First-principles data

GdCl3 (space group P63/m), +2% uniaxial strain along [0001], other dimensions held by DFT (LDA) → net moment 1.75 μB/atom; vs expt.: unstrained GdCl3 (P63/m): saturation moment per atom 1.75 μB
kesterite Cu₂HgSnS₄ by DFT (PBE) → volume 22.1 Å³/atom
MoNbCo₆ (space group P4/mmm, tetragonal) by PET-OMat-S (machine-learned potential) → elastic constant C44 151.2 GPa, Poisson's ratio (Hill average) 0.270, longitudinal speed of sound in a polycrystal 6.232 km/s, transverse speed of sound in a polycrystal 3.498 km/s, elastic Debye temperature 509.2 K
SiO2 (space group P6222) by DFT (PBEsol) (remark: doubtful) → hole mass (harmonic mean over directions) 2.965 m_e
AgCu₂Sn (space group P-6m2, hexagonal) by DFT (LDA) → density of states within about 0.2 eV of the Fermi level 0.417 states/eV per atom, mean Fermi velocity 9.311 10⁵ m/s
HfWTi3C5 (space group R3m) by DFT (PBE) → lattice constant a 3.114 Å, lattice constant c 38.20 Å, density 8.789 g/cm³, mean distance to the nearest neighbour 2.190 Å, shortest distance from C to its first shell of neighbours 2.178 Å, longest distance from C to its first shell of neighbours 2.291 Å
CdNi₂Br₆, 2D sheet, +2% in-plane uniaxial strain perpendicular to the shortest lattice vector by hybrid DFT (HSE06) → calculated band gap 3.49 eV
Fe₂Co₂Ni (space group C2/m, monoclinic), P = 5 GPa by DFT (PBE) → density of states within about 0.2 eV of the Fermi level 0.941 states/eV per atom, spin polarisation near the Fermi level -61.23 %, largest spin moment on one atom 2.557 μB
zinc-blende Si₀.₅Ge₀.₅, under biaxial strain of -1.2% in the (110) plane by DFT (LDA) → lowest optical phonon at the zone centre (negative if imaginary) 420.9 cm⁻¹
Ta2Nb4CN2 (space group C2), -0.5% uniaxial strain along [001] by SCAN → calculated band gap 0.00 eV
K2TaBiO6 (space group Fm-3m) by DFT (r2SCAN) → bulk modulus 161 GPa
HfGeSi₄N₈ (space group Pm, monoclinic) by SevenNet-l3i5 (machine-learned potential) → volume 12.0 Å³/atom
WReS₂Te₂ (space group P-6m2, hexagonal) by DFT (LDA) → energy of formation -0.21 eV/atom
ordered Ga₀.₅Al₀.₅P (space group R3m, rhombohedral) by PET-OMAD-S+D3(BJ) (machine-learned potential) → elastic constant C44 38.14 GPa, Poisson's ratio (Hill average) 0.282, Vickers hardness (empirical estimate) 6.614 GPa, longitudinal speed of sound in a polycrystal 6.577 km/s, transverse speed of sound in a polycrystal 3.625 km/s, elastic Debye temperature 444.9 K
ordered NiGe₀.₂₅Si₀.₇₅ (space group R3, rhombohedral), under biaxial strain of -0.5% in the (11-20) plane by MACE-MPA-0 (machine-learned potential) → volume 11.6 Å³/atom
CsLiWO4 (space group F-43m) by PBE0@PBE → calculated band gap 6.70 eV
layered LiTiO₂ (space group R-3m, rhombohedral), +1.6% uniaxial strain parallel to [1-100] by DFT (PBE) → volume 9.3 Å³/atom
ordered AlAs₀.₅Sb₀.₅ (space group Pmn2₁, orthorhombic), -4.5% uniaxial strain parallel to [010] by DFT (PBEsol) (remark: doubtful) → static permittivity 12.8
K2HfF6 (space group C2/c) by HSE06@PBE → calculated smallest direct gap 9.212 eV
Zr3GeO8 (space group I-42m), -0.5% uniaxial strain along [100] by DFT (PBE) → volume 11.2 Å³/atom; vs expt.: unstrained Zr3GeO8 (I-42m): volume 10.91 Å³/atom (diffraction)
InScO₃ (space group P6₃/mmc, hexagonal) by DFT (PBE) → volume 13.2 Å³/atom
SnSiC2 (space group P-4m2), +1% biaxial strain in the (100) plane by DFT (LDA) → volume 12.8 Å³/atom
Ti3NbSi2Ge2 (space group Pmmm) by DFT (PBEsol) → density of states within about 0.2 eV of the Fermi level 0.612 states/eV per atom
LiCuTa2O6 (space group R3) by HSE03 → calculated smallest direct gap 2.216 eV
Na₃AuO₂ (space group R-3c, rhombohedral) by DFT (PBE) → lattice constant a 6.959 Å, lattice constant c 14.36 Å, density 4.929 g/cm³, mean distance to the nearest neighbour 2.192 Å
V₃Te₄ (space group C2/m, monoclinic) by PET-OMat-S (machine-learned potential) (remark: doubtful: it relaxed to a cell whose proportions differ from the given one's by over 8%) → volume 24.1 Å³/atom; vs expt.: volume 22.29 Å³/atom (diffraction)
ordered GaAs₀.₂Sb₀.₈ (space group Imm2, orthorhombic) by MACE-MPA-0 (machine-learned potential) → energy of formation -0.18 eV/atom
CrPtS₄ (space group P2/m, monoclinic) by LDA (VWN) → density of states within about 0.2 eV of the Fermi level 0.441 states/eV per atom, spin polarisation near the Fermi level 46.40 %, largest spin moment on one atom 2.349 μB
La₂YAl₃O₉ (space group Cmmm, orthorhombic) by MACE-MPA-0 (machine-learned potential) → lowest optical phonon at the zone centre (negative if imaginary) -79.45 cm⁻¹
bcc elemental ruthenium by DFT (PBE) → volume 14.2 Å³/atom; vs expt.: Ru (P63/mmc): volume 13.55 Å³/atom (diffraction)
Na₂CsScF₆ (space group I4/m, tetragonal) by DFT (LDA) → volume 17.2 Å³/atom
ordered W₀.₅Mo₀.₅S₂ (space group Pmma, orthorhombic), keeping the WMoSe₄ lattice by optB88-vdW → mean electron mass 0.53 m_e